Computed values

When In₄Se₅S (space group Pm, no. 6) is calculated with AM05 (remark: doubtful: it includes the strain energy of another functional's geometry), the formation energy from the elements is -0.50 eV/atom. We ran MACE-MPA-0 (machine-learned potential) on ZnAu₂SiSe₄ (space group I4̄, no. 82) and found that its formation energy from the elements is -0.26 eV/atom. We ran PET-OMAD-S (machine-learned potential) on Ga4Al3P3Sb4 (space group R3m) and found that its lowest zone-centre optic mode frequency (negative when imaginary) is 29.67 cm⁻¹. When Y₂Mg₃O₆ (space group R3m, no. 160) is calculated with PBEsol, the electron effective mass is 0.47 m_0. When Mg₅SrSb₄ (space group P3̄m1, no. 164) is calculated with r2SCAN, the direction-averaged hole mass m_h (harmonic mean) is 0.241 m_0. We ran OFR2 on AlSrNaH₆ (space group F4̄3m, no. 216) and found that its electron effective mass is 0.54 m_0. When RbK₃Cl₄F₄ (space group Amm2, no. 38) is calculated with HSE03, the electron effective mass is 1.55 m_0. We ran PBEsol+SOC on Ir₃Ru₃Cr₂ (space group Fmmm, no. 69) and found that its electronic density of states near the Fermi level (within about 0.4 eV) is 1.014 states/eV per atom, its maximum atom-resolved spin moment is 1.277 μ_B and its magnitude of the largest atomic orbital magnetic moment is 0.031 μ_B. When Bi₂O₂Se (space group I4/mmm, no. 139) is calculated with HSE06, the mean atomic volume is 18.4 Å³/atom. Experimentally, Bi2O2Se (I4/mmm) has a volume of 18.49 Å³/atom (diffraction). When Al₄Te₃SeAt₄ (space group P1, no. 1) (0.5 GPa) is calculated with rVV10 (remark: without LO-TO splitting), the highest optical phonon frequency at Γ is 364 cm⁻¹. When PtZrHfSe₆ (space group P3m1, no. 156) ([112̄0]–[11̄00] shear strain: +1.12%) is calculated with HSE06+D3(BJ) (remark: doubtful: the gap is so narrow that the bands may be crossed or inverted), the theoretical minimum vertical band gap is 1.082 eV. When Ag₄S₃O₃ (space group P1, no. 1) (+2% (100) biaxial strain, out-of-plane dimension fixed) is calculated with r²SCANh (remark: doubtful), the theoretical VBM–CBM gap is 0.77 eV. When C₂HgN₂Se₂ (space group P2₁/c, no. 14) is calculated with LDA (remark: doubtful: it includes the strain energy of another functional's geometry), the formation energy from the elements is 0.46 eV/atom. We ran TM on VZrTi₂Ge₂ (space group P4̄m2, no. 115) and found that its mean atomic volume is 16.6 Å³/atom. When α-Bi₂SeO₅ (+1.6% strain applied along the [001] axis) is calculated with r²SCAN+D3(BJ)-ATM, the theoretical minimum vertical band gap is 3.451 eV. We ran r2SCAN on NiGeSb (space group R3̄m, no. 166) and found that its ρλ product along [001] is 26.08 10⁻¹⁶ Ω m².